Ca2MgPd2 [Immm, orthorhombic] / r2SCAN meta-GGA / pressure shift rate of the highest-frequency vibrational mode: 7.9 cm-1/GPa / Grüneisen parameter of the highest-frequency mode: 1.66 / minimum Grüneisen coefficient of vibrational modes with wavenumbers of at least 50 cm-1: 1.0 / incompressibility: 58 GPa
HfZr3O8 [P-1] / r2SCAN meta-GGA / pressure shift rate of the highest-frequency vibrational mode: 3.5 cm-1/GPa / Grüneisen parameter of the highest-frequency mode: 0.83 / incompressibility: 180 GPa
platinum disulphide [R-3m, rhombohedral] / r2SCAN+rVV10 / pressure shift rate of the highest-frequency vibrational mode: 4.7 cm-1/GPa / Grüneisen parameter of the highest-frequency mode: 0.39 / minimum Grüneisen coefficient of vibrational modes with wavenumbers of at least 50 cm-1: 0.08 / incompressibility: 28 GPa
monoclinic diarsenic triselenide / r2SCAN+rVV10 / pressure shift rate of the highest-frequency vibrational mode: -0.8 cm-1/GPa / Grüneisen parameter of the highest-frequency mode: -0.05 / minimum Grüneisen coefficient of vibrational modes with wavenumbers of at least 50 cm-1: -0.29 / incompressibility: 16 GPa; vs experiment: As2Se3 (amorphous): bulk modulus = 14 GPa (adiabatic)
moncheite (platinum ditelluride) / r2SCAN+rVV10 / pressure shift rate of the highest-frequency vibrational mode: 2.2 cm-1/GPa / Grüneisen parameter of the highest-frequency mode: 0.58 / minimum Grüneisen coefficient of vibrational modes with wavenumbers of at least 50 cm-1: -0.4 / incompressibility: 45 GPa
InAl3N4 [Cm, monoclinic] / r2SCAN meta-GGA / pressure shift rate of the highest-frequency vibrational mode: 5.0 cm-1/GPa / Grüneisen parameter of the highest-frequency mode: 1.28 / minimum Grüneisen coefficient of vibrational modes with wavenumbers of at least 50 cm-1: -0.7 / incompressibility: 189 GPa
BiMg2VO6 [Cmcm, orthorhombic] / r2SCAN meta-GGA / pressure shift rate of the highest-frequency vibrational mode: 3.7 cm-1/GPa / Grüneisen parameter of the highest-frequency mode: 0.32 / minimum Grüneisen coefficient of vibrational modes with wavenumbers of at least 50 cm-1: -5.2 / incompressibility: 83 GPa
CuPdTeO6 [C2/c, monoclinic] / r2SCAN meta-GGA / pressure shift rate of the highest-frequency vibrational mode: 3.9 cm-1/GPa / Grüneisen parameter of the highest-frequency mode: 0.61 / minimum Grüneisen coefficient of vibrational modes with wavenumbers of at least 50 cm-1: -0.32 / incompressibility: 104 GPa
NiAs-type cobalt monoselenide / r2SCAN meta-GGA / pressure shift rate of the highest-frequency vibrational mode: 3.8 cm-1/GPa / Grüneisen parameter of the highest-frequency mode: 1.73 / minimum Grüneisen coefficient of vibrational modes with wavenumbers of at least 50 cm-1: 1.4 / incompressibility: 98 GPa
MgCu2-type BaPd2 / r2SCAN meta-GGA / pressure shift rate of the highest-frequency vibrational mode: 6.8 cm-1/GPa / Grüneisen parameter of the highest-frequency mode: 2.99 / minimum Grüneisen coefficient of vibrational modes with wavenumbers of at least 50 cm-1: 0.3 / incompressibility: 81 GPa
BaZr2F10 [C2/c, monoclinic] / r2SCAN meta-GGA / pressure shift rate of the highest-frequency vibrational mode: 5.0 cm-1/GPa / Grüneisen parameter of the highest-frequency mode: 0.32 / minimum Grüneisen coefficient of vibrational modes with wavenumbers of at least 50 cm-1: -1.1 / incompressibility: 39 GPa
BaHfS3 [Pnma] / r2SCAN meta-GGA / pressure shift rate of the highest-frequency vibrational mode: 6.8 cm-1/GPa / Grüneisen parameter of the highest-frequency mode: 1.26 / minimum Grüneisen coefficient of vibrational modes with wavenumbers of at least 50 cm-1: 0.7 / incompressibility: 80 GPa
open-framework elemental silicon (Si24) / r2SCAN meta-GGA / pressure shift rate of the highest-frequency vibrational mode: 9.4 cm-1/GPa / Grüneisen parameter of the highest-frequency mode: 1.48 / minimum Grüneisen coefficient of vibrational modes with wavenumbers of at least 50 cm-1: -3.4 / incompressibility: 84 GPa; vs experiment: bulk modulus = 91 GPa (powder, synchrotron X-ray diffraction in a diamond anvil cell)
Y3InO6 [R-3, rhombohedral] / r2SCAN meta-GGA / pressure shift rate of the highest-frequency vibrational mode: 5.5 cm-1/GPa / Grüneisen parameter of the highest-frequency mode: 1.37 / minimum Grüneisen coefficient of vibrational modes with wavenumbers of at least 50 cm-1: -0.7 / incompressibility: 153 GPa
BaCa2Bi2 [P-3m1, trigonal] / r2SCAN+rVV10 / pressure shift rate of the highest-frequency vibrational mode: 6.9 cm-1/GPa / Grüneisen parameter of the highest-frequency mode: 1.18 / minimum Grüneisen coefficient of vibrational modes with wavenumbers of at least 50 cm-1: 0.8 / incompressibility: 30 GPa
NaLaSe2 [R-3m, rhombohedral] / r2SCAN+rVV10 / pressure shift rate of the highest-frequency vibrational mode: 4.4 cm-1/GPa / Grüneisen parameter of the highest-frequency mode: 0.88 / minimum Grüneisen coefficient of vibrational modes with wavenumbers of at least 50 cm-1: 0.88 / incompressibility: 37 GPa